Calculated properties

When InSb (F-43m) is measured, the volume is 34.12 Å³/atom (diffraction). zinc-blende InSb (F-43m) was studied in LDA, where its V/N equals 33.7 Å^3/atom.

Within HSE06, a sheet of BiSb3S6 (remark: doubtful) is found to have a valence band maximum below the vacuum level of 5.94 eV.

Within LAK, intermetallic MnNiAgIn (P4mm) (remark: not the ground state) is found to have a computed band gap Eg of 0.00 eV.

ordered Mg0.375Zn0.625O (P3m1) (P3m1 ordering, 25% unlike pairs) was studied in SevenNet-l3i5 (machine-learned potential), where its V/N equals 12.3 Å^3/atom.

ZrLu2N2S2 (P-6m2) was studied in LDA, where its computed band gap Eg equals 0.73 eV.

Within PET-OMAD-S (machine-learned potential), Ru4GeSi3 (R3) (-1% biaxial strain in the (0001) plane) is found to have a lowest Γ-point phonon frequency excluding acoustic modes (imaginary reported as negative) of 131.8 1/cm.

double perovskite Ba2MnWO6 (Fm-3m) was studied in PBEsol (remark: doubtful: the gap is so narrow that the bands may be crossed or inverted), where its computed band gap Eg equals 0.07 eV.

ordered Mg0.5Zn0.5S0.75Te0.25 (P3m1) was studied in PET-OMat-S (machine-learned potential), where its E_f equals -0.91 eV atom⁻¹.

In2AlN3 (P-3m1) (at 8 GPa) was studied in GW (G0W0 from PBE), where its computed band gap Eg equals 1.96 eV.

cesium gold selenide (CsAuSe) (Cmcm) (under biaxial strain of +2.25% in the (001) plane) was studied in r2SCAN, where its computed min. direct gap equals 2.260 eV.

Within PBE, orthorhombic tridymite (SiO2) (C2221) (under biaxial strain of +1% in the (001) plane) is found to have an E_strained − E_unstrained of 0.634 meV atom⁻¹ and a mean in-plane stress σ∥ (positive = tensile) of 0.644 GPa.

Within LDA, lead mercury zinc selenide (Pb3Hg3Zn2Se8) (Cmm2) (remark: doubtful) is found to have a me* of 0.26 m0.

Cs2LiBiCl6 (P4/mmm) was studied in PET-OMat-S (machine-learned potential), where its Voigt–Reuss–Hill shear modulus equals 8.47 GPa, its E_Hill equals 21.77 GPa, its C11 equals 50.06 GPa, its C12 equals 9.75 GPa, its C13 equals 10.01 GPa and its C33 equals 15.53 GPa.

ordered Ta0.5Nb0.5P (Imm2) was studied in PBE, where its V/N equals 16.0 Å^3/atom.

Within PBE+D3(BJ), Sn3S5Se (P3m1) (under biaxial strain of -1.5% in the (0001) plane) is found to have a me* of 0.36 m0.

beryllium oxide (BeO) (P42/mnm) (under biaxial strain of +2% in the (001) plane) was studied in PBE, where its E_strained − E_unstrained equals 7.176 meV atom⁻¹ and its mean in-plane stress σ∥ (positive = tensile) equals 7.776 GPa.